r2SCAN meta-GGA gives a neutral Pd vacancy (V$_{\mathrm{Pd}}$) (site 4 of 5) in ZrPd$_{14}$Sn (space group P4/mmm) (supercell of 32 atoms) a DOS near E$_{F}$ (about ±0.4 eV) of 0.898 states/eV per atom.
optB86b-vdW gives a neutral K vacancy (V$_{\mathrm{K}}$) (next to 1 Cl and 5 H) in K$_{4}$H$_{3}$Cl (space group Cmmm) (supercell of 48 atoms) a net spin magnetization integrated over the cell of 1 μB and a maximum atom-resolved spin moment of 0.049 μB.
HISS+SOC predicts that an ultrathin sheet of GaAlSe$_{3}$ (space group Cmc2$_{1}$) (3 monolayers) has a calculated minimum direct band gap of 3.154 eV.
r2SCAN meta-GGA predicts that Sc-site Pb (Pb$_{\mathrm{Sc}}$) (next to 5 Bi and 1 Sb) in Sc$_{4}$SbBi$_{3}$ (space group P2/c) (12.5% Pb doping) has an a-axis length of 7.421 Å, a unit-cell parameter b of 8.598 Å, a lattice constant c of 7.418 Å, an average of the 6 shortest interatomic distances from the doping site of 3.140 Å and a per-atom volume change ΔV/V$_{0}$ of 4.337 %.
r2SCAN meta-GGA gives the (010) surface of ReFeP (space group Pnma) (3.7 Å film) a net magnetic moment μ of 1.12 Bohr magnetons per atom.
DFT (PBEsol) predicts that a neutral In vacancy (V$_{\mathrm{In}}$) in ordered In$_{0.5}$Ga$_{0.25}$Al$_{0.25}$P (space group Amm2) (32-atom simulation cell, with respect to the elemental phases) has a ΔE$_{f}$ of 4.14 eV.
r2SCAN meta-GGA gives InAlAsSb (space group P3m1) an atomic volume of 28.9 Å³ per atom.
MACE-MPA-0 (machine-learned potential) gives the Cu$_{3}$Si$_{2}$(10$\bar{1}$1) surface (space group R$\bar{3}$m) (9.3 Å thick film) a specific surface energy of 1.00 J/m2.
EAM (force field) predicts that AgCu$_{2}$Al$_{2}$ (space group P4/mbm) has an atomic volume of 15.5 Å³ per atom.
r2SCAN meta-GGA gives Pt-site Rh (Rh$_{\mathrm{Pt}}$) (site 3 of 3) in a sheet of VPt$_{3}$S$_{2}$Se$_{6}$ (11.1% Rh doping) an E$_{vac}$ − E$_{CBM}$ of 5.46 eV.
r2SCAN meta-GGA predicts that a neutral H interstitial in Ba2WInO6 (space group Fm-3m) (30-atom cell) has a DOS near E$_{F}$ (about ±0.4 eV) of 0.506 states/eV per atom.
DFT (PBEsol) predicts that quaternary Heusler MnFeCoSi has an a-axis length of 5.535 Å, a crystallographic density D$_{x}$ of 7.749 g/cc, a mean nearest-neighbour distance of 2.397 Å, an average distance between Mn and its 8 nearest neighbours of 2.397 Å and an average distance between Fe and its 8 nearest neighbours of 2.397 Å. When it is measured, a = 5.654 Å (300 K, powder X-ray diffraction).
DFT (PBEsol) predicts that a neutral Rb vacancy (V$_{\mathrm{Rb}}$) (8-fold site) in Rb$_{3}$AlF$_{6}$ (space group I4/m) (supercell of 30 atoms) has a net spin magnetization integrated over the cell of 1 μB and a maximum atom-resolved spin moment of 0.092 μB.
HSE12 gives a (110)-oriented slab of Ca$_{2}$PdAu (ca. 10 Å thick, outermost calcium exchanged for barium) a DOS near E$_{F}$ (about ±0.2 eV) of 0.424 states/eV per atom.
SOGGA gives Nb$_{6}$Zn$_{7}$ (space group R$\bar{3}$m) a DOS near E$_{F}$ (about ±0.4 eV) of 0.679 states/eV per atom.
r2SCAN+rVV10 predicts that Mn-site In (In$_{\mathrm{Mn}}$) in manganese selenide (space group P4/nmm) (on 1 of 16 sublattice sites) (remark: doubtful: it includes the strain energy of another functional's geometry) has an energy of substitution of 1.98 eV.